| crystal | symmetry | system | theory | remark | result | expt. |
|---|---|---|---|---|---|---|
| Zr6AgGa2 | P-62m | - | PBEsol | - | volume 20.3 Å³ per atom | - |
| double perovskite Ba$_2$ScNbO$_6$ | - | - | PBEsol | without LO-TO splitting | highest zone-center phonon frequency 793 cm⁻¹ | - |
| SrSnO$_3$ | #186 | - | r2SCAN+rVV10 | - | volume 16.0 Å³ per atom | SrSnO3 (Pnma): volume 13.13 Å³/atom (diffraction) |
| CdBiS$_2$Cl | - | sheet | PBE | - | ionization potential 5.90 eV | - |